DFT results

[PET-MAD-S 1.6+D3(BJ) (machine-learned potential)] C6H3F3 (No. 15), pressure: 1 GPa: volume = 9.9 Å³/atom [experiment: C6H3F3 (C2/c) at ambient pressure: volume = 11.65 Å³/atom (233 K, diffraction)]
[r²SCAN] AuBa2N (No. 63): volume = 27.4 Å³/atom
[HISS] Ga3ZnTi2 (No. 65): volume = 15.1 Å³/atom
[rVV10] Bi2Ge3S3Te3 (No. 160): volume = 28.1 Å³/atom